Formula, Symmetry, Case, Theory, Calculated E_gap [eV], observed
CdZn5Se6, P3m1, on the lattice of MgZn5Se6, PBE0, 2.7, "unstrained CdZn5Se6 (alloy, F-43m): band gap = 2.43 eV (295 K, free-exciton photoluminescence)"
CdTi2, "C2/m, monoclinic", -, r²SCAN, 0.0, -
BaCa2PBi, "P4mm, tetragonal", -, HSE, 1.8, -
In3Zn3Pt2PdZr3, "Imm2, orthorhombic", -, vdW-DF2, 0.0, -
PbBaO3, "Imma, orthorhombic", -, HSEsol, 0.6, -
ordered Rb0.5K1.5S, "P-4m2, tetragonal", -, HSE, 3.1, -
Ni4LaSi, "Cmmm, orthorhombic", -, HSE12s+SOC, 0.0, -
AlMgIrTi, "F-43m, cubic", on the lattice of TiIrZnAl, HSE, 1.6, -
Sc3InN4, Pm-3m, at 1.5 GPa, HSE, 1.4, -
Ir5Mo, "Cmmm, orthorhombic", at 4 GPa, HSE, 0.0, -
BeNa2GeSe3S, "P1, triclinic", -1.5% biaxial strain in the (001) plane, DD-RSH-CAM, 3.8, -
Li3La2Ca, "P4/mmm, tetragonal", -, r2SCAN+SOC, 0.0, -